| formula | space group | case | observed | method | remark | volume per atom [Å3/atom] |
|---|---|---|---|---|---|---|
| Na₂KH₂F | Amm2 | - | - | DFT (PBEsol) | - | 15.9 |
| ordered ZnSe₀.₂S₀.₆Te₀.₂ | Cm | - | - | DFT (r2SCAN) | - | 21.8 |
| GaSbOS₂ | P4/nmm | - | - | r2SCAN+D3(BJ) | - | 18.4 |
| ZnRu₂V | Fm3̄m | 10 GPa | - | DFT (LDA) | - | 12.4 |
| Tl₃Na₂Br₅ | C2/m | - | - | DFT (PBEsol) | - | 31.5 |
| BiSnHgSb | I2₁2₁2₁ | - | - | AM05 | - | 36.4 |
| bct silicon | I4/mmm | - | Si (Fd-3m): volume = 20.02 Å³/atom (298 K, diffraction) | hybrid DFT (HSE06) | - | 21.2 |
| RhGaS | Pmn21 | +1% uniaxial strain along [010] | - | DFT (PBEsol) | - | 15.8 |
| K₆O₂Te | P3̄1m | - | - | DFT (LDA) | - | 31.5 |
| LiInS2 | P-4m2 | - | LiInS2 (Pna21): volume = 22.43 Å³/atom (diffraction) | PBEsol+D3(BJ) | - | 21.5 |
| NiRh₂InC | P4/mmm | - | - | hybrid DFT (HSE06) | - | 12.7 |
| ordered TiS₀.₅Se₀.₅Te | P3m1 | under biaxial strain of -1.2% in the (0001) plane | - | rVV10 | - | 24.4 |
| Ag₃Ni | I4/mmm | - | - | DFT (LDA) | - | 14.5 |
| ordered Zr₀.₅Ti₀.₅C | Pmmn | - | - | PET-OMAD-S (machine-learned potential) | - | 11.3 |
| WS3 | Imma | - | - | DFT (PBEsol) | - | 18.8 |
| pyrite-type MgSe2 | Pa-3 | - | - | DFT (LDA) | - | 21.5 |
| BaPdZn2 | R-3m | +3.6% biaxial strain in the (0001) plane | - | PET-OMAD-S (machine-learned potential) | - | 24.5 |
| Zn₂SrGeSi | I4mm | - | - | PET-OMat-S (machine-learned potential) | - | 20.3 |
| CdZn2STe2 | I-4m2 | - | - | PET-MAD-S 1.6 (machine-learned potential) | - | 27.3 |
| InRuBa₂O₆ | Fm3̄m | under biaxial strain of +1.5% in the (111) plane | unstrained InRuBa2O6 (P-3m1): volume = 14.34 Å³/atom (diffraction) | DFT (PBEsol) | not the ground state | 13.9 |
| orthorhombic GeS | Pnma | - | volume = 20.54 Å³/atom (diffraction) | BEEF-vdW | - | 23.3 |
| Mg2Zn3S2Se3 | R3m | - | - | r2SCAN50 | - | 22.6 |
| In₄N₂PSb | P3m1 | - | - | CHGNet 0.3.0 (machine-learned potential) | doubtful: it relaxed to a cell whose proportions differ from the given one's by over 8% | 22.1 |
| Ga₂FeSi | P6₃/mmc | under biaxial strain of -1.2% in the (0001) plane | - | WC | - | 13.4 |